First-principles data

r2SCAN predicts that InGaAl2P4 in Pm, no. 6 (uniaxial strain ε = +1.5% along [010]) has a lattice parameter a of 6.449 angstrom, a b-axis lattice constant of 3.983 angstrom, a unit-cell edge length c of 13.57 angstrom, a crystallographic density Dx of 3.454 g/cm³, a mean nearest-neighbour distance of 2.384 angstrom and a minimum first-shell distance around P of 2.352 angstrom. TPSS predicts that L21 Co2MnGa has a magnetic moment of 1.02 μB/atom. As measured, it has a saturation moment per atom of 1.01 μB (cubic Heusler). PBEsol predicts that C15 TaV2 (-4.5% biaxial (001) strain at constant perpendicular cell length) has a mean nearest-neighbour distance of 2.520 angstrom, a minimum first-shell distance around Ta of 2.802 angstrom and a longest Ta bond length in the first coordination shell of 2.961 angstrom. LDA predicts that In2SiF6 in Fm-3m, no. 225 (remark: doubtful) has a directionally averaged hole effective mass (harmonic mean) of 3.087 m_e. r²SCAN+D3(BJ) predicts that WMo3S6Se2 in Cm, no. 8 (external pressure of 1.5 GPa) (remark: doubtful) has a conduction-band effective mass of 0.56 m_e. PBE gives SrMn2As2 in P-3m1 (-1.6% biaxial strain in the (0001) plane) a largest local magnetic moment (spin contribution) of 3.508 Bohr magnetons, an E_strain of 4.606 meV/atom and an average in-plane stress (tensile positive) of -1.739 GPa. Experimentally, unstrained SrMn2As2 (trigonal CaAl2Si2-type, P-3m1) has an ordered moment of 3.6 μB (for Mn, neutron diffraction). Stillinger-Weber (force field) gives a sheet of WSSe (biaxial in-plane strain ε = +0.75%) an E_strain of 1.588 meV/atom and an avg. in-plane σ2D (tension > 0) of 1.111 N/m. PET-OMat-S (machine-learned potential) gives GeSnHf2O6 in P4/mmm, no. 123 (external pressure of 2 GPa) a V/N of 13.8 A^3/atom. MACE-MPA-0 (machine-learned potential) gives Cd4SbB3O10 in Cm (-3% biaxial strain in the (010) plane, other dimensions held) an E_strain of 15.51 meV/atom and an average in-plane stress (tensile positive) of -6.918 GPa. PBEsol gives CsRbSnF6 in P-3m1, no. 164 (0% unlike-species pairs, P-3m1 ordering) a crystallographic density Dx of 4.631 g/cm³, a mean nearest-neighbour distance of 2.218 angstrom, a lattice parameter a of 6.166 angstrom and a unit-cell edge length c of 9.823 angstrom. PET-MAD-S 1.6 (machine-learned potential) predicts that AsNbSe4 in Cmmm (remark: without LO-TO splitting) has a highest Γ-point phonon frequency of 229 cm^-1. PBEsol gives BaSrZr2O6 in P4/mmm a formation energy per atom of -3.38 eV per atom.